At the r²SCAN0 level, delafossite CuGaO2 (remark: without LO-TO splitting) shows a highest phonon wavenumber at q = 0 (without LO–TO splitting) of 758 cm⁻¹. When CuGaO2 (R-3m) is measured, the highest zone-centre phonon is 729 cm⁻¹ (rhombohedral delafossite, Raman spectroscopy).

According to AM05, rutile SnO2 in No. 136 (remark: without LO-TO splitting) has a highest phonon wavenumber at q = 0 (without LO–TO splitting) of 729 cm⁻¹. Measurements on it find a highest zone-centre phonon of 781 cm⁻¹ (Raman).

At the optB88-vdW level, perovskite KMgF3 in Pm-3m (remark: without LO-TO splitting) shows a highest phonon wavenumber at q = 0 (without LO–TO splitting) of 465 cm⁻¹. As measured, KMgF3 (Pm-3m) has a highest zone-centre phonon of 456.7 cm⁻¹ (single crystal, infrared reflectivity at room temperature).

According to LAK, tetragonal BiOBr in P4/nmm (remark: without LO-TO splitting) has a highest phonon wavenumber at q = 0 (without LO–TO splitting) of 463 cm⁻¹.